formula, symmetry, case, functional, remark, ω_max(Γ) [cm^-1], experiment
Al4P3As, R3m, -, BLYP, without LO-TO splitting, 438, -
CaCd2As2, P-3m1, -0.5% biaxial strain in the (0001) plane, PBEsol+D3, without LO-TO splitting, 201, -
GeSi3, #156, +3% biaxial strain in the (0001) plane, PBEsol, without LO-TO splitting, 465, "Si0.75Ge0.25 (diamond-type random alloy, Fd-3m): highest zone-centre phonon 502 cm⁻¹ (film, 300 K, Raman scattering)"
Al2NP, #187, -, optB88-vdW, without LO-TO splitting, 732, -